{"compound": "Ba2Hf2N3Cl3", "space_group": "P-4m2", "method": "PET-MAD-S 1.6 (machine-learned potential)", "remark": "without LO-TO splitting", "highest phonon wavenumber at q = 0 (without LO–TO splitting) [cm-1]": 889}
{"compound": "Zn2NBr", "system": "atomically thin sheet, biaxially strained in plane by +2%", "method": "PET-OMat-S (machine-learned potential)", "remark": "without LO-TO splitting", "highest phonon wavenumber at q = 0 (without LO–TO splitting) [cm-1]": 583}
{"compound": "CuPt-ordered In2PAs", "system": "(0001) in-plane biaxial strain of -2%", "method": "MACE-MPA-0 (machine-learned potential)", "remark": "without LO-TO splitting", "highest phonon wavenumber at q = 0 (without LO–TO splitting) [cm-1]": 296}
{"compound": "cubic perovskite KMgF3", "space_group": "Pm-3m", "system": "+1% biaxial strain in the (110) plane, other dimensions held", "method": "RPBE", "remark": "without LO-TO splitting", "highest phonon wavenumber at q = 0 (without LO–TO splitting) [cm-1]": 364, "experiment": "unstrained KMgF3 (Pm-3m): highest zone-centre phonon = 456.7 cm⁻¹ (single crystal, infrared reflectivity at room temperature)"}
{"compound": "Sb2SSeTe", "space_group": "R3m", "system": "-2.25% (0001) biaxial strain, out-of-plane dimension fixed", "method": "PET-MAD-S 1.6+D3(BJ) (machine-learned potential)", "remark": "without LO-TO splitting", "highest phonon wavenumber at q = 0 (without LO–TO splitting) [cm-1]": 216}
{"compound": "Mg2HgSeTe2", "space_group": "I-4m2", "method": "GGA-PBE", "remark": "without LO-TO splitting", "highest phonon wavenumber at q = 0 (without LO–TO splitting) [cm-1]": 285}
{"compound": "A-type La2O3", "method": "GGA-PBE", "remark": "without LO-TO splitting", "highest phonon wavenumber at q = 0 (without LO–TO splitting) [cm-1]": 427, "experiment": "highest zone-centre phonon = 408 cm⁻¹ (single crystal, Raman spectroscopy)"}
{"compound": "TaNbN2", "space_group": "P4/mmm", "method": "GGA-PBE", "remark": "without LO-TO splitting", "highest phonon wavenumber at q = 0 (without LO–TO splitting) [cm-1]": 455}
{"compound": "PbCl2", "system": "atomically thin sheet, with the lattice vectors of PbBr2", "method": "PET-OMAD-S (machine-learned potential)", "remark": "without LO-TO splitting", "highest phonon wavenumber at q = 0 (without LO–TO splitting) [cm-1]": 167}
{"compound": "MnPtPdNi", "space_group": "Pmmm", "method": "GGA-PBEsol", "remark": "without LO-TO splitting", "highest phonon wavenumber at q = 0 (without LO–TO splitting) [cm-1]": 252}
{"compound": "Cd5S2Se2Te", "space_group": "I-4m2", "system": "-4.5% uniaxial strain along [001], other dimensions held", "method": "Stillinger-Weber (force field)", "remark": "without LO-TO splitting", "highest phonon wavenumber at q = 0 (without LO–TO splitting) [cm-1]": 389}
{"compound": "HfTaC2", "space_group": "P4/mmm", "method": "MACE-MPA-0 (machine-learned potential)", "remark": "without LO-TO splitting", "highest phonon wavenumber at q = 0 (without LO–TO splitting) [cm-1]": 638}
{"compound": "PdNi3Si4", "space_group": "Pm", "method": "MACE-MPA-0 (machine-learned potential)", "remark": "without LO-TO splitting", "highest phonon wavenumber at q = 0 (without LO–TO splitting) [cm-1]": 374}
{"compound": "WMoSe4", "space_group": "P-6m2", "method": "r²SCAN+rVV10", "remark": "without LO-TO splitting", "highest phonon wavenumber at q = 0 (without LO–TO splitting) [cm-1]": 354}
{"compound": "SiGe", "space_group": "P-6m2", "system": "-1.5% (10-10) biaxial strain, out-of-plane dimension fixed", "method": "GGA-PBEsol", "remark": "without LO-TO splitting", "highest phonon wavenumber at q = 0 (without LO–TO splitting) [cm-1]": 483, "experiment": "Si0.5Ge0.5 (diamond-type random alloy, Fd-3m): highest zone-centre phonon = 490 cm⁻¹ (film, 300 K, Raman scattering)"}
{"compound": "MgCdSn2O6", "space_group": "Pmn21", "method": "MACE-MPA-0 (machine-learned potential)", "remark": "without LO-TO splitting", "highest phonon wavenumber at q = 0 (without LO–TO splitting) [cm-1]": 694}
{"compound": "Al4PAs2Sb", "space_group": "R3m", "system": "uniaxially strained by +0.5% along [0001]", "method": "MACE-MPA-0 (machine-learned potential)", "remark": "without LO-TO splitting", "highest phonon wavenumber at q = 0 (without LO–TO splitting) [cm-1]": 404}
{"compound": "Zn2Pb", "space_group": "Fd-3m", "method": "GGA-PBE", "remark": "without LO-TO splitting", "highest phonon wavenumber at q = 0 (without LO–TO splitting) [cm-1]": 160}
{"compound": "Ga2AlPAs2", "space_group": "I-4m2", "method": "GGA-PBEsol", "remark": "without LO-TO splitting", "highest phonon wavenumber at q = 0 (without LO–TO splitting) [cm-1]": 387}
{"compound": "ZrMoN2", "space_group": "P-6m2", "method": "GGA-PBEsol", "remark": "without LO-TO splitting", "highest phonon wavenumber at q = 0 (without LO–TO splitting) [cm-1]": 614}
{"compound": "fluorite-type PtSn2", "method": "PET-OMat-S (machine-learned potential)", "remark": "without LO-TO splitting", "highest phonon wavenumber at q = 0 (without LO–TO splitting) [cm-1]": 129}
{"compound": "In7P2As5", "space_group": "R3m", "method": "GFN1-xTB (tight binding)", "remark": "without LO-TO splitting", "highest phonon wavenumber at q = 0 (without LO–TO splitting) [cm-1]": 340}
{"compound": "KNaH2", "space_group": "P4/mmm", "system": "sheared by +4.5% between the [110] and [001] axes", "method": "LDA", "remark": "without LO-TO splitting", "highest phonon wavenumber at q = 0 (without LO–TO splitting) [cm-1]": 856}
{"compound": "cinnabar CdTe", "space_group": "P3121", "method": "LDA", "remark": "without LO-TO splitting", "highest phonon wavenumber at q = 0 (without LO–TO splitting) [cm-1]": 183, "experiment": "CdTe (F-43m): highest zone-centre phonon = 141 cm⁻¹ (Raman scattering)"}